First-principles data

crystal  symmetry  case  theory  remark  result  expt.
rhombohedral Y₆TeO₁₂  R-3, no. 148  -  HSE06 hybrid DFT  -  lowest optical phonon frequency at Γ (imaginary shown as negative) 117.9 cm^-1  -
MoInO4  Cmmm  -  RPA@r²SCAN  -  E_form -1.85 eV/atom  -
tetragonal WCu₄ intermetallic  I4/mmm, no. 139  -  PET-MAD-S 1.6 (machine-learned potential)  -  elastic constant C44 115.2 GPa; isotropic Poisson ratio (VRH) 0.332; longitudinal wave velocity of the polycrystalline aggregate 4.643 km s⁻¹; vt (polycrystal) 2.326 km s⁻¹; elastic-constant Debye temperature TD 335.8 K  -
Ag2Al2S3Se  C2  -  r2SCAN meta-GGA  -  calculated minimum vertical band gap 2.318 eV  -
rhombohedral potassium zinc phosphide K₄ZnP₂  R-3m, no. 166  -  PET-OMAD-S (machine-learned potential)  -  average volume per atom 33.2 Å³ per atom  volume = 34.53 Å³/atom (diffraction)
rhombohedral lanthanum rhodium selenide La₂RhSe  R-3m, no. 166  -  r2SCAN meta-GGA  -  phonon-limited basal-plane resistivity at room temperature 43.95 μΩ-cm; ρc (phonon-limited, 300 K) 38.29 μΩ-cm; electron-phonon interaction constant lambda 0.427; electron MFP at room temperature 4.969 nm  -
ZrVSn  P4/nmm  -  HISS+SOC  -  average DOS within approximately ±0.2 eV of the Fermi level 0.358 states/eV per atom  -
rhombohedral calcium platinum gallium oxide Ca₂PtGaO₆  R-3, no. 148  at 4 GPa  r2SCAN meta-GGA  -  average volume per atom 11.0 Å³ per atom  -
rhombohedral ordered Mg₀.₅Hg₀.₅S  R3m, no. 160  -  r2SCAN meta-GGA  -  conduction-band effective mass 0.14 m_0  -
cubic palladium monogermanide (PdGe)  P2₁3, no. 198  at 10 GPa  DFT (PBEsol)  -  lowest optical phonon frequency at Γ (imaginary shown as negative) 70.12 cm^-1  -
Y2ScInN4  P4mm  -2% biaxial strain in the (001) plane  SCAN  -  ΔE vs. the undeformed cell 13.82 meV per atom; average in-plane normal stress (+ tensile, − compressive) -6.881 GPa  -
orthorhombic rubidium sodium copper iodide Rb₃NaCuI₅  Imm2, no. 44  -  DFT (PBEsol)  -  calculated band gap 1.54 eV  -
trigonal strontium silver tin phosphide Sr₃Ag₂Sn₂P₄  P-3m1, no. 164  -  HSE06 hybrid DFT  -  average volume per atom 24.8 Å³ per atom  -
rhombohedral ordered In₀.₄Ga₀.₆As₀.₄Sb₀.₆  R3m, no. 160  +0.5% biaxial strain in the (10-10) plane  r2SCAN meta-GGA  -  lowest optical phonon frequency at Γ (imaginary shown as negative) 30.65 cm^-1  -
trigonal barium nickel zinc fluoride BaNiZnF₆  P312, no. 149  -  DFT-LDA  -  average volume per atom 14.4 Å³ per atom  -
D022 Ni₃Ta  I4/mmm, no. 139  -1.2% biaxial strain in the (100) plane  EAM (force field)  -  average volume per atom 11.7 Å³ per atom  unstrained Ni3Ta (I4/mmm): volume = 12.26 Å³/atom (diffraction)
trigonal Zn₂Hg₄S₃Se₃  P3m1, no. 156  -  BEEF-vdW  -  lowest optical phonon frequency at Γ (imaginary shown as negative) 14.39 cm^-1  -
In4NAs3  Pmm2  -  DFT (PBEsol)  -  average volume per atom 24.4 Å³ per atom  -
orthorhombic ordered LuIn₀.₅Ga₀.₅N₂  Amm2, no. 38  -  r2SCAN meta-GGA  -  E_form -0.97 eV/atom  -
tetragonal CoPt₄Ni intermetallic  P4/mmm, no. 123  +2.25% uniaxial strain along [100], other dimensions held  DFT (PBEsol)  without LO-TO splitting  top zone-centre optical mode 239 cm^-1  -
orthorhombic ordered KCuSe₀.₇₅S₀.₂₅  Imm2, no. 44  -  r²SCAN0  doubtful: it includes the strain energy of another functional's geometry  mixing energy relative to KCuSe and KCuS in the P63/mmc structure 3.933 meV per atom  -
trigonal barium nickel palladium oxide Ba₂NiPdO₆  P-3m1, no. 164  -  DFT (PBEsol)  doubtful  mean clamped-ion dielectric constant 6.118; isotropically averaged refractive index n(λ → ∞) 2.474  -
tetragonal Y₂AgAu₃In₂ intermetallic  P-4m2, no. 115  -  DFT (PBEsol)  -  E_form -0.67 eV/atom  -
trigonal SnAs₂O₆F₂  P-3m1, no. 164  -  optB86b-vdW  doubtful  directionally averaged hole effective mass (harmonic mean) 1.964 m_0  -
tetragonal lithium cadmium indium selenide LiCd₂InSe₄  I-42m, no. 121  -  DFT (PBEsol)  doubtful  mean clamped-ion dielectric constant 6.785; isotropically averaged refractive index n(λ → ∞) 2.605  -
cubic Co₇Ag intermetallic  Fm-3m, no. 225  -  r2SCAN meta-GGA  -  average DOS within approximately ±0.2 eV of the Fermi level 0.931 states/eV per atom; DOS spin polarization near EF -68.24 %; largest single-site spin moment (m_max) 1.966 μ_B  -
tetragonal magnesium gallium phosphide MgGaP  P4/nmm, no. 129  -  r2SCAN meta-GGA  -  average DOS within approximately ±0.2 eV of the Fermi level 0.358 states/eV per atom  -
monoclinic ordered CaSn₀.₅Ge₀.₅S₂  P2/m, no. 10  -  DFT (PBEsol)  doubtful  mean clamped-ion dielectric constant 8.924; isotropically averaged refractive index n(λ → ∞) 2.987  -
orthorhombic AlGa₂B₂N₅  Imm2, no. 44  at 4 GPa  DFT-LDA  -  calculated minimum vertical band gap 2.947 eV  -
Cu2TiSnO6  Pmm2  -  rVV10  not the ground state  average volume per atom 12.4 Å³ per atom  -
trigonal ordered InP₀.₅As₀.₂₅Sb₀.₂₅  P3m1, no. 156  at 1 GPa  r2SCAN meta-GGA  -  average volume per atom 28.2 Å³ per atom  -
monoclinic ordered Ta₀.₅Nb₀.₅WC  Pm, no. 6  -  HSE06 hybrid DFT  doubtful: it includes the strain energy of another functional's geometry  E_form -0.39 eV/atom  -